Q: What does HSEsol give for Sc2GeTiO7 [Cm]?
A: The calculated direct gap Eg,dir is 5.981 eV.

Q: What does r2SCAN+rVV10 give for TiHfSiGe [Pmmm] (cell parameters taken from TiNbSiGe)?
A: The calculated band gap Eg is 0.00 eV.

Task: estimate the r²SCAN result for Ag2CoSi2O6 [Fdd2].
Answer: magnetic moment 0.27 μ_B/atom

Task: estimate the PET-OMAD-S (machine-learned potential) result for a nanosheet of Sb2Se2Te (biaxial strain ε∥ = +4.5%).
Answer: frequency of the lowest Γ-point optical mode (negative values denote imaginary frequencies) 43.80 1/cm

Q: What does LDA give for h-boron nitride [P63/mmc] (-1% (0001) biaxial strain)?
A: The atomic volume is 8.5 A^3/atom.
In experiments on unstrained BN (P63/mmc), the volume is 9.04 Å³/atom (diffraction).

Q: What does MACE-MPA-0 (machine-learned potential) give for Mg2HfTiO6 [Fm-3m]?
A: The enthalpy of formation is -2.71 eV atom⁻¹.

Task: estimate the PET-OMAD-S (machine-learned potential) result for HgBa2Ca2Zn3O8 [P4/mmm] (+0.8% strain applied along the [100] axis).
Answer: strain energy per atom 0.194 meV atom⁻¹ and axial stress under uniaxial loading (tensile positive) 0.601 GPa

Task: estimate the r²SCAN result for LuPO4 [I41/amd] (on the lattice of LaPO4).
Answer: frequency of the lowest Γ-point optical mode (negative values denote imaginary frequencies) 74.28 1/cm